First-principles data

Within DFT-LDA, 2H-WSe2 is found to have a lowest optical phonon at the zone centre (negative if imaginary) of 24.85 cm⁻¹. 1T-PtS2 was studied in rev-vdW-DF2, where its lowest optical phonon at the zone centre (negative if imaginary) equals 293.0 cm⁻¹. Hf2GaBi3 (P-4m2) (-1.5% biaxial strain in the (001) plane) was studied in r²SCAN, where its lowest optical phonon at the zone centre (negative if imaginary) equals 60.60 cm⁻¹. FeP2 (I4/mcm) was studied in GGA-PBEsol, where its lowest optical phonon at the zone centre (negative if imaginary) equals 184.7 cm⁻¹. Within PET-OMat-S (machine-learned potential), Ca3NbN3 (Cmcm) is found to have a lowest optical phonon at the zone centre (negative if imaginary) of 41.54 cm⁻¹, a mean lattice thermal conductivity at 300 K of 5.921 W/(m K) and a mean lattice thermal conductivity at 300 K with a single isotope of each element of 5.958 W/(m K). AlCdSiN3 (P21) ((100) in-plane biaxial strain of +3%) was studied in HSE, where its lowest optical phonon at the zone centre (negative if imaginary) equals 109.6 cm⁻¹. Within PET-OMat-S (machine-learned potential), MoWPbSrO8 (I-4) is found to have a lowest optical phonon at the zone centre (negative if imaginary) of 54.44 cm⁻¹. Pd4ZnGaP (P4/mmm) was studied in PET-OMat-S (machine-learned potential), where its lowest optical phonon at the zone centre (negative if imaginary) equals 67.23 cm⁻¹. Within r²SCAN, SnY2CaO6 (R3) ((10-10) in-plane biaxial strain of +4.5%) is found to have a lowest optical phonon at the zone centre (negative if imaginary) of 132.7 cm⁻¹. PbPtAsO6 (P312) was studied in GGA-PBEsol, where its lowest optical phonon at the zone centre (negative if imaginary) equals 93.78 cm⁻¹. Within Stillinger-Weber (force field), Hg5Se4Te (R3m) (+1.2% uniaxial strain along [0001]) is found to have a lowest optical phonon at the zone centre (negative if imaginary) of 24.26 cm⁻¹. Within PET-OMAD-S (machine-learned potential), IrAgCuGa (F-43m) is found to have a lowest optical phonon at the zone centre (negative if imaginary) of 127.7 cm⁻¹. BiSc2NaO6 (R3) (pressurized to 8 GPa) was studied in r²SCAN, where its lowest optical phonon at the zone centre (negative if imaginary) equals 163.4 cm⁻¹. Al2Si2S3O3 (P1) was studied in GGA-PBEsol, where its lowest optical phonon at the zone centre (negative if imaginary) equals 175.7 cm⁻¹, its mean electronic relative permittivity equals 5.493 and its long-wavelength refractive index (mean over directions) equals 2.344. Within HSE, AuNi2ZnN (P4/mmm) (lattice fixed to that of MgNi2AuN) (remark: doubtful) is found to have a lowest optical phonon at the zone centre (negative if imaginary) of 103.3 cm⁻¹. Within CAM-B3LYP, Zn2MgTe3 (Cmc21) is found to have a lowest optical phonon at the zone centre (negative if imaginary) of 47.70 cm⁻¹. HfSeH2 (R3m) was studied in vdW-DF-cx, where its lowest optical phonon at the zone centre (negative if imaginary) equals 167.3 cm⁻¹. skippenite (Bi2Se2Te) ((0001) in-plane biaxial strain of +0.75%) was studied in DFT-LDA, where its lowest optical phonon at the zone centre (negative if imaginary) equals 45.83 cm⁻¹. Within GGA-PBEsol, Ni2Sc2Ge (Immm) ((010) in-plane biaxial strain of +1%) is found to have a lowest optical phonon at the zone centre (negative if imaginary) of 113.3 cm⁻¹. K4H2ClBr (P2/m) (-3% biaxial strain in the (001) plane) was studied in PBEsol+D3, where its lowest optical phonon at the zone centre (negative if imaginary) equals 52.35 cm⁻¹. Al2ScCNO (R-3m) was studied in r²SCAN, where its lowest optical phonon at the zone centre (negative if imaginary) equals 115.7 cm⁻¹. YTeH (P63/mmc) was studied in WC, where its lowest optical phonon at the zone centre (negative if imaginary) equals 95.67 cm⁻¹. Within GGA-PBEsol, AgRbO2 (Pmmm) is found to have a lowest optical phonon at the zone centre (negative if imaginary) of 69.14 cm⁻¹. ZnBa2H6 (P-3m1) ((0001) biaxial strain, ε∥ = +2.4%, ε⊥ = 0) was studied in GGA-PBEsol, where its lowest optical phonon at the zone centre (negative if imaginary) equals 96.34 cm⁻¹, its mean electronic relative permittivity equals 6.113 and its long-wavelength refractive index (mean over directions) equals 2.473. Within r²SCAN+D3(BJ), CrSiTe3 (R-3) (uniaxial [1-100] strain of +2.4%, laterally clamped) is found to have a lowest optical phonon at the zone centre (negative if imaginary) of 78.07 cm⁻¹. In4P2AsSb (P3m1) (-3% biaxial strain in the (0001) plane, other dimensions held) was studied in GGA-PBEsol, where its lowest optical phonon at the zone centre (negative if imaginary) equals 23.29 cm⁻¹. MgLaPd2Si (I-4m2) was studied in HSE, where its lowest optical phonon at the zone centre (negative if imaginary) equals 63.18 cm⁻¹. Within GGA-PBEsol, ScBaSe2 (R-3m) is found to have a lowest optical phonon at the zone centre (negative if imaginary) of 105.7 cm⁻¹, a resistivity from phonons at 300 K (in the basal plane) of 23.56 μΩ cm, a resistivity from phonons at 300 K (along c) of 26.20 μΩ cm, an electron-phonon coupling constant λ of 0.287 and an electrons' mean free path at 300 K of 7.700 nm. BiO2 (C2/c) (+3% [001] uniaxial strain) was studied in r²SCAN+D4, where its lowest optical phonon at the zone centre (negative if imaginary) equals 57.19 cm⁻¹, its mean electronic relative permittivity equals 6.214 and its long-wavelength refractive index (mean over directions) equals 2.493. Ti2NiAl3 (P3m1) (on the lattice of Ti2AgAl3) was studied in r²SCAN, where its lowest optical phonon at the zone centre (negative if imaginary) equals 47.93 cm⁻¹. Within GGA-PBEsol, Ba2AgBr5 (C2/c) (lattice fixed to that of AgPb2Br5) is found to have a lowest optical phonon at the zone centre (negative if imaginary) of 18.99 cm⁻¹, a mean electronic relative permittivity of 4.457 and a long-wavelength refractive index (mean over directions) of 2.111. In the lab, unstrained Li2O (Fm-3m) shows an electronic permittivity of 2.68 (infrared reflectivity). In the lab, unstrained Li2O (antifluorite (C1), Fm-3m) shows a refractive index of 1.644 (at 589 nm). Li2O (Fm-3m) (uniaxial [001] strain of +4.5%, laterally clamped) was studied in r²SCAN, where its lowest optical phonon at the zone centre (negative if imaginary) equals 420.8 cm⁻¹, its mean electronic relative permittivity equals 2.747, its long-wavelength refractive index (mean over directions) equals 1.657 and its birefringence (extraordinary less ordinary index) equals -0.002.